Simulation summary

At the r²SCAN level, H4K2Mg (space group I4/mmm) (+3.6% biaxial strain in the (001) plane) shows a cell volume per atom of 16.4 Å3/atom. When unstrained H4K2Mg (I4/mmm) is measured, the volume is 15.82 Å³/atom (diffraction).
According to optB88-vdW, BaCaO6Ti2 (space group P4/mmm) (+1.5% biaxial strain in the (001) plane) has an electron effective mass m* of 0.59 mₑ.
At the PET-OMat-S (machine-learned potential) level, dhcp Pd (+1% biaxial strain in the (0001) plane) shows a cell volume per atom of 15.5 Å3/atom. Experimentally, unstrained Pd (Fm-3m) has a volume of 14.75 Å³/atom (diffraction).
According to PBEsol, KNbO6SbSr (space group F-43m) has a cell volume per atom of 13.6 Å3/atom.
According to PET-OMat-S (machine-learned potential), ordered Hg0.5Zn0.5S (space group R3m) (remark: without LO-TO splitting) has a highest phonon wavenumber at q = 0 (without LO–TO splitting) of 307 cm-1.
According to LDA, Ba2InSbSe5 (space group Cmc21) (+3% biaxial strain in the (001) plane, other dimensions held) (remark: doubtful) has an elastic strain energy of 14.92 meV per atom.
According to r²SCAN, BiZn2 (space group P6/mmm) has a cell volume per atom of 21.3 Å3/atom.
According to PBEsol, ordered In0.5Al0.5Sb (space group P3m1) has a unit cell dimension a of 4.471 Å, a lattice constant c of 21.89 Å, a density ρ of 5.066 g/cm3, an average nearest-neighbor distance of 2.705 Å, a shortest center-to-vertex distance in the Al coordination polyhedron of 2.653 Å and a longest Al bond length in the first coordination shell of 2.710 Å.